Simulation summary

With r2SCAN, we obtain for GaSb-I a cell volume per atom of 28.9 Å³/atom.
Calculations on rhombohedral CdCN₂ [No. 166] with PET-OMat-S (machine-learned potential) yield a cell volume per atom of 13.7 Å³/atom. Experiment gives it a volume of 13.10 Å³/atom (diffraction).
Calculations on cubic TaV [No. 221] with MACE-MPA-0 (machine-learned potential) yield a cell volume per atom of 15.7 Å³/atom.
Calculations on Ta2GaC MAX phase [P63/mmc] with r2SCAN yield a cell volume per atom of 14.2 Å³/atom.
Calculations on rutile SnO₂ (+0.75% biaxial strain in the (001) plane) with LDA yield a cell volume per atom of 11.8 Å³/atom. As measured, unstrained SnO2 (P42/mnm) has a volume of 11.92 Å³/atom (diffraction).
Calculations on rhombohedral RbLaO₂ [No. 166] (at 2.5 GPa) with LDA yield a cell volume per atom of 18.3 Å³/atom. As measured, RbLaO2 (R-3m) at ambient pressure has a volume of 19.82 Å³/atom (diffraction).
With PET-OMAD-S (machine-learned potential), we obtain for rock-salt HfC [Fm-3m] (-1% biaxial strain in the (001) plane) a cell volume per atom of 12.0 Å³/atom.
With PBEsol, we obtain for rock-salt LaS (+2% biaxial strain in the (001) plane) a cell volume per atom of 25.3 Å³/atom. When unstrained LaS (Fm-3m) is measured, the volume is 25.08 Å³/atom (diffraction).
With LDA, we obtain for B1 ScAs a cell volume per atom of 19.2 Å³/atom. In the lab, ScAs (Fm-3m) shows a volume of 20.39 Å³/atom (diffraction).
With r2SCAN, we obtain for rhombohedral ordered Ga₀.₅Al₀.₅P [No. 160] a cell volume per atom of 20.4 Å³/atom.
Calculations on cuprite Cu₂O (+0.5% biaxial strain in the (001) plane) with PET-OMat-S (machine-learned potential) yield a cell volume per atom of 13.1 Å³/atom. As measured, unstrained Cu2O (Pn-3m) has a volume of 12.97 Å³/atom (diffraction).
Calculations on trigonal InAl₂As₃ [No. 156] with LDA yield a cell volume per atom of 24.0 Å³/atom.